Simulation summary

We ran DFT-PBE on Cu2RhPt (No. 99) and found that its calculated band gap is 0.0 eV.
Experiment gives unstrained BN (cubic (c-BN), F-43m) a band gap of 6.35 eV. We ran GW (G0W0 from PBE) on cubic BN ((001)-plane biaxial strain: -1.5%) and found that its calculated band gap is 5.9 eV.
Experiment gives unstrained SrAlSiH (P3m1) a band gap of 0.63 eV (powder, optical absorption). When SrAlSiH (No. 156) ((0001)-plane biaxial strain: -1.5%) is calculated with PBEsol+D3(BJ), the calculated band gap is 0.4 eV.
When Cs2PbCl6 (No. 225) (+2.4% biaxial strain parallel to (001), zero out-of-plane strain) is calculated with WC, the calculated band gap is 1.5 eV.
We ran DFT-PBE on AlNbCP (No. 156) and found that its calculated band gap is 0.0 eV.
When Ba2NH (No. 166) ((0001)-plane biaxial strain: -1%) is calculated with RPBE, the calculated band gap is 1.4 eV.
We ran HSE06@PBE on Cs2GeCl6 (No. 225) and found that its calculated band gap is 3.5 eV.
When Ru4AlSi3 (No. 229) is calculated with WC, the calculated band gap is 0.0 eV.
When Na2O (Fm-3m) (at 15 GPa) is calculated with HSE06@PBE, the calculated band gap is 4.4 eV.
As measured, CaS (Fm-3m) at ambient pressure has a band gap of 4.43 eV (roughly, an indirect gap between Γ and X, at an unstated temperature). We ran GW (G0W0 from LDA) on B1 CaS (external pressure of 4 GPa) and found that its calculated band gap is 3.9 eV.
Experimentally, unstrained AlAs (F-43m) has a band gap of 2.16 eV (298 K). We ran HSE06@PBE on B3 AlAs (-2.4% biaxial strain parallel to (110), zero out-of-plane strain) and found that its calculated band gap is 1.8 eV.
When BaTiF6 (No. 166) is calculated with B3LYP, the calculated band gap is 6.7 eV.
Experimentally, unstrained SnO2 (P42/mnm) has a band gap of 3.6 eV (bulk). We ran revPBE+D3(BJ) on tetragonal rutile SnO2 ((001)-plane biaxial strain: +1.5%) and found that its calculated band gap is 0.2 eV.
We ran PBE0@PBE on NaLiCl2 (No. 123) and found that its calculated band gap is 7.7 eV.
We ran HSE06@PBE on Ge2Si (No. 141) ((001)-plane biaxial strain: +1%) (remark: doubtful: a single step from semilocal orbitals may not be sound here) and found that its calculated band gap is 0.8 eV.
As measured, unstrained MoB2 (phase not stated) has a band gap of 0 eV (a metal, no gap). When beta-MoB2 (+1.5% biaxial strain parallel to (0001), zero out-of-plane strain) is calculated with DFT (r2SCAN), the calculated band gap is 0.0 eV.
In experiments on MgCNi3 (Pm-3m), the band gap is 0 eV (a metal, no gap). We ran DFT-PBEsol on antiperovskite MgCNi3 and found that its calculated band gap is 0.0 eV.
As measured, BaF2 (fluorite, Fm-3m) at ambient pressure has a band gap of 10.59 eV (low temperature). We ran HSE06@PBE on cubic BaF2 (external pressure of 4 GPa) and found that its calculated band gap is 9.2 eV.
We ran DFT (LDA) on CaRh2Ge2 (No. 139) (at the lattice parameters of CaRh2Si2) and found that its calculated band gap is 0.0 eV.
In the lab, unstrained MoP (P-6m2) shows a band gap of 0 eV (a metal, no gap). When WC-type MoP (-1.5% [1-100] uniaxial strain) is calculated with DFT-PBEsol, the calculated band gap is 0.0 eV.
We ran DFT-PBE on Ag3Cu3Sn2 (No. 187) and found that its calculated band gap is 0.0 eV.
When LiScS2 (No. 166) is calculated with GW (G0W0 from PBE), the calculated band gap is 2.9 eV.
Measurements on LaNbO4 (C2/c) find a band gap of 4.35 eV (monoclinic fergusonite, powder, UV-vis diffuse reflectance). We ran PBE0@PBE on fergusonite LaNbO4 (No. 15) and found that its calculated band gap is 6.3 eV.
In experiments on LiZnN (F-43m) at ambient pressure, the band gap is 1.98 eV (photoacoustic spectroscopy). We ran HSE03 on LiZnN (F-43m) (at 10 GPa) and found that its calculated band gap is 2.1 eV.